Task: estimate the G₀W₀@r²SCAN result for Ne₂MoS₂ in P3̄m1.
Answer: least direct gap by G0W0 from r2SCAN 2.34 eV and excess of the least direct gap over the band gap by G0W0 from r2SCAN 0.58 eV

Q: What does G₀W₀@r²SCAN give for double perovskite barium lutetium tantalate?
A: The least direct gap by G0W0 from r2SCAN is 5.53 eV and the excess of the least direct gap over the band gap by G0W0 from r2SCAN is 0.03 eV.

Q: What does G₀W₀@r²SCAN give for GeSi₂O₆ in C2?
A: The least direct gap by G0W0 from r2SCAN is 8.75 eV and the excess of the least direct gap over the band gap by G0W0 from r2SCAN is 0.21 eV.

Q: What does G₀W₀@r²SCAN give for Rb₃CdF₅ in P4/mmm (start: r²SCAN)?
A: The least direct gap by G0W0 from r2SCAN is 8.58 eV and the excess of the least direct gap over the band gap by G0W0 from r2SCAN is 1.01 eV.

Q: What does G₀W₀@r²SCAN give for Sc2TiO2S2 in P63/mmc?
A: The least direct gap by G0W0 from r2SCAN is 0.83 eV and the excess of the least direct gap over the band gap by G0W0 from r2SCAN is 0.00 eV.

Q: What does G₀W₀@r²SCAN give for potassium fluoride (KF) in Fm3̄m (start: r²SCAN)?
A: The least direct gap by G0W0 from r2SCAN is 10.78 eV and the excess of the least direct gap over the band gap by G0W0 from r2SCAN is 0.00 eV.
Experiment gives KF (Fm-3m) a band gap of 10.8 eV (rock salt, mostly low-temperature values).

Q: What does G₀W₀@r²SCAN give for KSc₂InSe₄ in P2/m (start: r²SCAN)?
A: The least direct gap by G0W0 from r2SCAN is 1.83 eV and the excess of the least direct gap over the band gap by G0W0 from r2SCAN is 0.19 eV.

Task: estimate the G₀W₀@r²SCAN result for MgTiIrGa in F4̄3m (start: r²SCAN).
Answer: least direct gap by G0W0 from r2SCAN 1.56 eV and excess of the least direct gap over the band gap by G0W0 from r2SCAN 0.06 eV

Task: estimate the G₀W₀@r²SCAN result for Lu₂NbO₅(OH) in P2₁.
Answer: least direct gap by G0W0 from r2SCAN 6.01 eV and excess of the least direct gap over the band gap by G0W0 from r2SCAN 0.09 eV

Q: What does G₀W₀@r²SCAN give for magnesium fluosilicate (MgSiF₆) in R3̄ (start: r²SCAN)?
A: The least direct gap by G0W0 from r2SCAN is 13.75 eV and the excess of the least direct gap over the band gap by G0W0 from r2SCAN is 0.00 eV.

Task: estimate the G₀W₀@r²SCAN result for rock-salt CaO in Fm-3m (start: r²SCAN).
Answer: least direct gap by G0W0 from r2SCAN 6.90 eV and excess of the least direct gap over the band gap by G0W0 from r2SCAN 0.45 eV
Measurements on CaO (Fm-3m) find a smallest direct gap of 6.88 eV (NaCl type, single crystal, 2 K, direct gap at X point).

Q: What does G₀W₀@r²SCAN give for Li₃CaVN₃ in C2/m (start: r²SCAN)?
A: The least direct gap by G0W0 from r2SCAN is 0.92 eV and the excess of the least direct gap over the band gap by G0W0 from r2SCAN is 0.00 eV.

Task: estimate the G₀W₀@r²SCAN result for PdGa₂S₄ in I4/m (start: r²SCAN).
Answer: least direct gap by G0W0 from r2SCAN 3.08 eV and excess of the least direct gap over the band gap by G0W0 from r2SCAN 0.09 eV

Q: What does G₀W₀@r²SCAN give for LiBaAgS2 in I-4m2 (start: r²SCAN)?
A: The least direct gap by G0W0 from r2SCAN is 2.66 eV and the excess of the least direct gap over the band gap by G0W0 from r2SCAN is 0.00 eV.

Q: What does G₀W₀@r²SCAN give for Y₃CHSe₂ in P6₃/mmc (start: r²SCAN)?
A: The least direct gap by G0W0 from r2SCAN is 1.40 eV and the excess of the least direct gap over the band gap by G0W0 from r2SCAN is 0.11 eV.

Q: What does G₀W₀@r²SCAN give for lithium strontium hydride (LiSrH₃) in P3̄m1?
A: The least direct gap by G0W0 from r2SCAN is 4.19 eV and the excess of the least direct gap over the band gap by G0W0 from r2SCAN is 0.01 eV.

Task: estimate the G₀W₀@r²SCAN result for Li₃TaSe₄ in P4̄3m (start: r²SCAN).
Answer: least direct gap by G0W0 from r2SCAN 4.96 eV and excess of the least direct gap over the band gap by G0W0 from r2SCAN 0.33 eV

Q: What does G₀W₀@r²SCAN give for SrSnS3 in Pnma?
A: The least direct gap by G0W0 from r2SCAN is 2.12 eV and the excess of the least direct gap over the band gap by G0W0 from r2SCAN is 0.30 eV.

Q: What does G₀W₀@r²SCAN give for K2NiF4-type Sr₂ZrO₄?
A: The least direct gap by G0W0 from r2SCAN is 5.68 eV and the excess of the least direct gap over the band gap by G0W0 from r2SCAN is 0.28 eV.

Task: estimate the G₀W₀@r²SCAN result for ordered GeTe₀.₅Se₀.₅ in Pmc2₁ (start: r²SCAN).
Answer: least direct gap by G0W0 from r2SCAN 1.36 eV and excess of the least direct gap over the band gap by G0W0 from r2SCAN 0.10 eV

Q: What does G₀W₀@r²SCAN give for SiO2 in I-43m?
A: The least direct gap by G0W0 from r2SCAN is 10.02 eV and the excess of the least direct gap over the band gap by G0W0 from r2SCAN is 0.18 eV.
Experiment gives SiO2 (P42/mnm) an optical gap of 8.75 eV (single crystal, 290 K, optical absorption threshold).

Q: What does G₀W₀@r²SCAN give for 3R-Lu₂CCl₂ (start: r²SCAN)?
A: The least direct gap by G0W0 from r2SCAN is 2.03 eV and the excess of the least direct gap over the band gap by G0W0 from r2SCAN is 0.10 eV.

Q: What does G₀W₀@r²SCAN give for TaIrSn in F-43m (start: r²SCAN)?
A: The least direct gap by G0W0 from r2SCAN is 2.11 eV and the excess of the least direct gap over the band gap by G0W0 from r2SCAN is 0.76 eV.
Experiment gives it a smallest direct gap of 2.4 eV (powder, diffuse reflectance).

Q: What does G₀W₀@r²SCAN give for CsPrPt₂ in R3̄m (start: r²SCAN) (remark: 4f levels left out)?
A: The least direct gap by G0W0 from r2SCAN is 0.68 eV and the excess of the least direct gap over the band gap by G0W0 from r2SCAN is 0.00 eV.